Calculated properties

## calcium ferrite-type strontium indate
HSE06 results
theoretical minimum direct energy gap: 3.52 eV
theoretical energy gap including spin-orbit interaction: 3.46 eV
observed: band gap 3.6 eV (tunnel structure), band gap 3.67 eV (orthorhombic, powder, diffuse reflectance)

## Bi2TiO5 (Cm)
HSE06 results
theoretical minimum direct energy gap: 3.90 eV
theoretical energy gap including spin-orbit interaction: 3.64 eV

## rhombohedral WMoO$_{6}$ (R3, No. 146)
HSE06 results
theoretical minimum direct energy gap: 3.59 eV

## tetragonal Hg$_{2}$AuAlS$_{4}$ (I$\bar{4}$2m, No. 121)
r²SCAN results
theoretical minimum direct energy gap: 0.31 eV

## orthorhombic Ca$_{2}$OSe (Pmmm, No. 47)
HSEsol results
theoretical minimum direct energy gap: 2.54 eV
theoretical energy gap including spin-orbit interaction: 2.50 eV
density ρ: 3.64 g/cm^3
energy relative to competing phases: 62 meV atom⁻¹

## trigonal CsMg$_{4}$SbTe$_{3}$ (P$\bar{3}$m1, No. 164)
HSE06 results
theoretical minimum direct energy gap: 1.71 eV
theoretical energy gap including spin-orbit interaction: 1.50 eV

## half-Heusler HfRhAs (F-43m)
HSE06 results
theoretical minimum direct energy gap: 0.99 eV
theoretical energy gap including spin-orbit interaction: 0.98 eV

## monoclinic Li$_{2}$CdAl$_{4}$Te$_{8}$ (C2, No. 5)
HSE06 results
theoretical minimum direct energy gap: 2.42 eV
theoretical energy gap including spin-orbit interaction: 2.19 eV

## monoclinic HgZn$_{2}$Se$_{3}$ (Cc, No. 9)
HSE06 results
theoretical minimum direct energy gap: 1.43 eV

## CuSiAsS (P3m1)
HSE06 results
theoretical minimum direct energy gap: 1.29 eV
theoretical energy gap including spin-orbit interaction: 0.99 eV
density ρ: 4.26 g/cm^3
energy relative to competing phases: 16 meV atom⁻¹

## Mo2TeI2 (Cmcm)
HSE06 results
theoretical minimum direct energy gap: 0.85 eV
theoretical energy gap including spin-orbit interaction: 0.83 eV

## orthorhombic Sr$_{3}$Pu$_{2}$O$_{7}$ (Cmc2$_{1}$, No. 36)
HSE06 results
theoretical minimum direct energy gap: 2.83 eV
theoretical energy gap including spin-orbit interaction: 2.70 eV

## cubic OsGe (P2$_{1}$3, No. 198)
HSE06 results
theoretical minimum direct energy gap: 0.99 eV
theoretical energy gap including spin-orbit interaction: 0.54 eV

## triclinic YTi$_{3}$O$_{6}$ (P$\bar{1}$, No. 2)
HSE06 results
theoretical minimum direct energy gap: 1.49 eV

## MgHg2ZnSe4 (I-4)
r²SCAN+rVV10 results
theoretical minimum direct energy gap: 0.83 eV

## tetragonal NaAgBeSiS$_{4}$ (I$\bar{4}$, No. 82)
HSE06 results
theoretical minimum direct energy gap: 4.27 eV

## monoclinic MnTi$_{2}$O$_{6}$ (P2$_{1}$/c, No. 14)
HSE06 results
theoretical minimum direct energy gap: 2.37 eV

## orthorhombic MnO$_{3}$Cl (Cmc2$_{1}$, No. 36)
HSE06+D3 results
theoretical minimum direct energy gap: 3.19 eV
density ρ: 2.59 g/cm^3

## trigonal BPH (P$\bar{3}$m1, No. 164)
HSE06 results
theoretical minimum direct energy gap: 4.02 eV

## B1 strontium oxide
PBEsol results
theoretical minimum direct energy gap: 3.27 eV
observed: smallest direct gap 5.79 eV (NaCl structure, 2 K, at X)

## orthorhombic CdB$_{4}$O$_{7}$ (Pmn2$_{1}$, No. 31)
HSE06 results
theoretical minimum direct energy gap: 5.40 eV

## monoclinic lanthanum oxycarbonate (La$_{2}$O$_{2}$(CO$_{3}$)) (C2/c, No. 15)
HSE06 results
theoretical minimum direct energy gap: 5.48 eV

## Tl2Si2O7 (C2/m)
HSE06 results
theoretical minimum direct energy gap: 3.29 eV
theoretical energy gap including spin-orbit interaction: 2.67 eV
density ρ: 6.84 g/cm^3
energy relative to competing phases: 17 meV atom⁻¹

## orthorhombic CaB$_{2}$C$_{4}$ (Amm2, No. 38)
HSE06 results
theoretical minimum direct energy gap: 0.33 eV
density ρ: 2.30 g/cm^3
energy relative to competing phases: -24 meV atom⁻¹

## triclinic TiB$_{4}$O$_{2}$N$_{4}$ (P$\bar{1}$, No. 2)
HSE06 results
theoretical minimum direct energy gap: 2.04 eV

## Ru3Ge4As3 (Im-3m)
HSE06 results
theoretical minimum direct energy gap: 1.04 eV

## monoclinic SrCa(O$_{2}$)$_{2}$ (C2/m, No. 12)
HSE06 results
theoretical minimum direct energy gap: 5.22 eV

## triclinic Sc$_{2}$HfO$_{5}$ (P$\bar{1}$, No. 2)
HSE06 results
theoretical minimum direct energy gap: 5.80 eV

## rhombohedral Mg$_{10}$ZnO$_{10}$(OH)F (R$\bar{3}$m, No. 166)
HSE06 results
theoretical minimum direct energy gap: 5.11 eV

## rhombohedral Ag$_{3}$BiCl$_{6}$ (R$\bar{3}$, No. 148)
HSE06 results
theoretical minimum direct energy gap: 4.25 eV
theoretical energy gap including spin-orbit interaction: 2.99 eV
density ρ: 4.60 g/cm^3
energy relative to competing phases: 5 meV atom⁻¹

## trigonal La$_{3}$Zn$_{3}$Ge$_{2}$SbO$_{14}$ (P321, No. 150)
HSE06 results
theoretical minimum direct energy gap: 4.84 eV
theoretical energy gap including spin-orbit interaction: 4.77 eV

## tetragonal Mg$_{4}$ZnS$_{5}$ (I4/m, No. 87)
HSE06 results
theoretical minimum direct energy gap: 3.24 eV